First-principles data

YNiAl4Ge2(11-20) in No. 166, 8.1 Å film by HSE06 -> computed band-gap energy 0.0 eV
CeAl in No. 63 by r²SCAN -> computed band-gap energy 0.0 eV
SrPtAuSn2(1 0 0) in No. 129, 9.4 Å film by PBEsol -> computed band-gap energy 0.0 eV
Hf2N(10-10) in No. 164, 16.7 Å film by HSE06 -> computed band-gap energy 0.0 eV
BaSrAg4Sn2S4Se4 in No. 3 by HSE06 -> computed band-gap energy 1.1 eV
Sr5Si4, (010) thin film, about 7 Å thick by HSE06 -> computed band-gap energy 0.0 eV
Gd2Te3 in No. 62 by r²SCAN (remark: doubtful: the gap is so narrow that the bands may be crossed or inverted) -> computed band-gap energy 0.1 eV
beta-Co(1 1 1), 14.0 Å film by PBEsol -> computed band-gap energy 0.0 eV; vs observed: bulk Co (A1, Fm-3m): band gap 0 eV (metallic, no gap)
Bi2Se2Te in No. 8 by HSE06+D3 -> computed band-gap energy 0.8 eV; vs observed: Bi2Se2Te (alloy, R-3m): band gap 0.25 eV (ARPES at 10-80 K)
Zr2N2O(1 0 0) in No. 139, 8.0 Å film by PBEsol -> computed band-gap energy 2.2 eV
RaPo(0 0 1) in No. 225, 14.6 Å film by HSE12 -> computed band-gap energy 2.5 eV
Co2PtNiCu4(11-20) in No. 156, 6.4 Å film by HISS -> computed band-gap energy 0.0 eV